rhombohedral molybdenum diboride, at a pressure of 10 GPa | r²SCAN-L | atomic volume 8.9 A^3/atom [experimental value: MoB2 (P6/mmm) at ambient pressure: volume = 8.36 Å³/atom (diffraction)]
Co5PtNi2 (space group I4/mmm) | PBEsol | atomic volume 11.1 A^3/atom
nickel germanide (space group Pmmn) | r²SCAN+SOC | atomic volume 12.9 A^3/atom [experimental value: NiGe (Pnma): volume = 13.40 Å³/atom (diffraction)]
Ti2ZnSb3 (space group P-4m2) | r²SCAN | atomic volume 20.2 A^3/atom